Computed values

Cd2SeTe [P-6m2] | PBE | volume 26.3 Å³/atom
FeLuNiO4 [R3m] | PET-OMat-S (machine-learned potential) | volume 12.3 Å³/atom
Co10Fe2Mn2NiPd [I4/mmm], +1% equibiaxial strain in (001) | PBEsol | volume 10.9 Å³/atom
TiNbRu2 [Fm-3m] | MACE-MPA-0 (machine-learned potential) | volume 15.3 Å³/atom
CoFe [Amm2], -1.2% equibiaxial strain in (100) | EAM (force field) | volume 11.2 Å³/atom; vs measured: unstrained CoFe (Pm-3m): volume = 11.66 Å³/atom (diffraction)
Ga5N2P3 [Imm2] | MACE-MPA-0 (machine-learned potential) | volume 16.8 Å³/atom
C2N3Nb3Zr2 [R3m] | PBEsol | volume 11.3 Å³/atom
Ni6PdPt [P4/mmm] | PET-OMat-S (machine-learned potential) | volume 12.1 Å³/atom
MgS2 [R-3m], initial space group R-3m | revPBE+D4 | volume 19.9 Å³/atom
InGa3TeSe3 [P3m1] | PET-OMAD-S+D3(BJ) (machine-learned potential) | volume 25.3 Å³/atom
Ge2Ir3La [P6/mmm], uniaxially strained by +3% along [1-100] | MACE-MPA-0 (machine-learned potential) | volume 18.2 Å³/atom
monoclinic CNa2O3, uniaxially strained by +1% along [001] | PBE+D3 | volume 11.6 Å³/atom; vs measured: unstrained CNa2O3 (C2/m): volume = 11.56 Å³/atom (295 K, diffraction)
GdIr2KSe6 [P4/mmm] | PBE | volume 23.9 Å³/atom
Bi3SbTe6 [R3m] | PBE+D3 | volume 34.4 Å³/atom
AsIn6P4Sb [Cm] | GFN1-xTB (tight binding) | volume 27.8 Å³/atom
GeNi [P6_3/mmc] | MACE-MPA-0 (machine-learned potential) | volume 14.3 Å³/atom; vs measured: GeNi (Pnma): volume = 13.40 Å³/atom (diffraction)